Task: estimate the HSE result for Cd₄MnSe₂Te₃ (Imm2) (remark: not the ground state; without LO-TO splitting).
Answer: highest phonon wavenumber at q = 0 (without LO–TO splitting) 201 1/cm

Q: What does AM05 give for SrCaNI (P3̄m1) (remark: without LO-TO splitting)?
A: The highest phonon wavenumber at q = 0 (without LO–TO splitting) is 438 1/cm.

Q: What does GGA-PBEsol give for NbNi₄Ga (C2/m) (+1% (010) biaxial strain) (remark: without LO-TO splitting)?
A: The highest phonon wavenumber at q = 0 (without LO–TO splitting) is 299 1/cm.

Task: estimate the r²SCAN result for ScAlN₂ (P3m1) (pressure: 7.5 GPa) (remark: without LO-TO splitting).
Answer: highest phonon wavenumber at q = 0 (without LO–TO splitting) 716 1/cm

Task: estimate the GGA-PBEsol result for Ga₄NP₂Bi (R3m) (remark: without LO-TO splitting).
Answer: highest phonon wavenumber at q = 0 (without LO–TO splitting) 603 1/cm

Q: What does rev-vdW-DF2 give for PbGeP₂ (I4̄2d) (remark: without LO-TO splitting)?
A: The highest phonon wavenumber at q = 0 (without LO–TO splitting) is 352 1/cm.

Q: What does optPBE-vdW give for SiCl3 (R-3) (at 2 GPa) (remark: without LO-TO splitting)?
A: The highest phonon wavenumber at q = 0 (without LO–TO splitting) is 609 1/cm.

Q: What does GGA-PBEsol give for V₂Pt₃Zn (P4/mmm) (remark: without LO-TO splitting)?
A: The highest phonon wavenumber at q = 0 (without LO–TO splitting) is 308 1/cm.

Task: estimate the PET-OMat-S (machine-learned potential) result for NbIrCo2 (P4/mmm) (+0.8% biaxial strain in the (110) plane) (remark: without LO-TO splitting).
Answer: highest phonon wavenumber at q = 0 (without LO–TO splitting) 220 1/cm

Q: What does r²SCAN give for ScZr₂MgN (P4/mmm) ((001) plane strained biaxially by +2.4%, remaining dimensions unchanged) (remark: without LO-TO splitting)?
A: The highest phonon wavenumber at q = 0 (without LO–TO splitting) is 502 1/cm.

Q: What does HSE give for Cu3Au-type ZrPt₃ (-0.75% (001) biaxial strain) (remark: without LO-TO splitting)?
A: The highest phonon wavenumber at q = 0 (without LO–TO splitting) is 177 1/cm.

Task: estimate the PET-OMat-S (machine-learned potential) result for BeHg2STe2 (P3m1) (remark: without LO-TO splitting).
Answer: highest phonon wavenumber at q = 0 (without LO–TO splitting) 483 1/cm

Q: What does GGA-PBEsol give for Ba₂SeS₂ (C2/m) (remark: without LO-TO splitting)?
A: The highest phonon wavenumber at q = 0 (without LO–TO splitting) is 250 1/cm.

Task: estimate the r²SCAN result for MgCd₃Zn₃S₇ (R3m) (remark: without LO-TO splitting).
Answer: highest phonon wavenumber at q = 0 (without LO–TO splitting) 397 1/cm

Task: estimate the GFN1-xTB (tight binding) result for V₄MoC₄ (I4/m) (remark: without LO-TO splitting).
Answer: highest phonon wavenumber at q = 0 (without LO–TO splitting) 604 1/cm

Q: What does GGA-PBEsol give for MoSiGe (P3212) (+1.5% biaxial strain in the (0001) plane, other dimensions held) (remark: without LO-TO splitting)?
A: The highest phonon wavenumber at q = 0 (without LO–TO splitting) is 347 1/cm.

Task: estimate the GGA-PBEsol result for Cs₂NbF₄ (I4/mmm) (remark: without LO-TO splitting).
Answer: highest phonon wavenumber at q = 0 (without LO–TO splitting) 454 1/cm

Task: estimate the PET-OMat-S (machine-learned potential) result for Na2InGaH4 (Amm2) (+2.4% uniaxial strain along [001], other dimensions held) (remark: without LO-TO splitting).
Answer: highest phonon wavenumber at q = 0 (without LO–TO splitting) 1576 1/cm

Task: estimate the GGA-PBEsol result for MgZn3S4 (Amm2) (remark: without LO-TO splitting).
Answer: highest phonon wavenumber at q = 0 (without LO–TO splitting) 371 1/cm

Task: estimate the r2SCAN+D3(BJ)-ATM result for 2H-ScCuO2 (P63/mmc) (-3% uniaxial strain along [1-100], other dimensions held) (remark: without LO-TO splitting).
Answer: highest phonon wavenumber at q = 0 (without LO–TO splitting) 773 1/cm

Task: estimate the HSE result for Ba₃PtAu₂P₃ (R32) (remark: without LO-TO splitting).
Answer: highest phonon wavenumber at q = 0 (without LO–TO splitting) 303 1/cm

Task: estimate the GGA-PBEsol result for MgHg₂S₃ (Immm) (remark: without LO-TO splitting).
Answer: highest phonon wavenumber at q = 0 (without LO–TO splitting) 255 1/cm

Experiment gives SrCO3 (Pnma) a highest zone-centre phonon of 1546 cm⁻¹ (298 K, Raman spectroscopy).
Q: What does GGA-PBEsol give for SrCO3 (Ama2) (remark: without LO-TO splitting)?
A: The highest phonon wavenumber at q = 0 (without LO–TO splitting) is 1527 1/cm.

Q: What does SevenNet-0 (machine-learned potential) give for BeHgCdSe₃ (Imm2) (remark: without LO-TO splitting)?
A: The highest phonon wavenumber at q = 0 (without LO–TO splitting) is 485 1/cm.